Calculated properties

MACE-MPA-0+D3(BJ) (machine-learned potential) run on SrCaHf2O6 [Cmmm] finished: G_Hill = 98.82 GPa, Young's modulus (Voigt–Reuss–Hill average) = 246.9 GPa, Poisson's ratio (Hill) = 0.249, longitudinal wave speed cL in a polycrystal = 6.400 km s⁻¹, polycrystalline transverse sound velocity = 3.698 km s⁻¹, Debye characteristic temperature from elastic data = 515.3 K
PBEsol run on cuprous chromite (CuCrO2) [C2/m], at 5 GPa finished: maximum local spin moment = 2.599 Bohr magnetons; vs measured: CuCrO2 (R-3m): ordered moment = 2.8 μB (for Cr, give or take 0.2, the largest moment of an elliptical helix, at 5 K, by neutron diffraction, on a single crystal)